compound & symmetry & theory & remark & result & experiment \\
\hline
Y$_{2}$Au$_{2}$Zn & #71 & r2SCAN & - & calculated band gap E$_{g}$ 0.00 eV & - \\
Rb$_{2}$BiTaO$_{6}$ & #225 & DD-r2SCANH with spin-orbit coupling & - & calculated band gap E$_{g}$ 2.41 eV & - \\
Eu4As2O & I4/mmm & r2SCAN & - & atomic volume 25.6 A^3/atom & volume 26.57 Å³/atom (diffraction) \\
Y$_{2}$RuPtGa$_{2}$ & #31 & PBE & - & magnetic moment 0.00 μB/atom & - \\
La$_{2}$CoMnO$_{6}$ & #51 & r2SCAN & - & largest site-resolved magnetic moment 2.82 μB; volume magnetization μ$_{0M}$ 0.60 T; abs(P(E$_{F}$)) 98 % & La2CoMnO6 (P21/c): saturation moment per atom 0.568 μB (powder, 5 K, vibrating-sample magnetometry at 5 T) \\
LuO(OH) & Pnma & r2SCANh & - & calculated band gap E$_{g}$ 5.33 eV & - \\
V4C2N & C2 & r2SCAN & - & formation energy -0.82 eV/atom & - \\
Sc$_{5}$As$_{3}$P & #129 & r2SCAN & the magnetic order is undecided & magnetic moment 0.05 μB/atom & - \\
BaMnSbF & R-3m & PBE & - & formation energy -1.62 eV/atom & - \\
LiCr$_{2}$H$_{6}$ & #136 & r2SCAN & - & largest site-resolved magnetic moment 2.44 μB; volume magnetization μ$_{0M}$ 0.00 T; ferromagnetic stabilization energy relative to the lowest competing magnetic order -10 meV per magnetic atom & - \\
CoPS & #31 & r2SCAN & - & rigidity modulus 126.8 GPa; E-modulus 300 GPa & - \\
IrBi2 & Pnnm & PBEsol & - & magnetic moment 0.00 μB/atom & - \\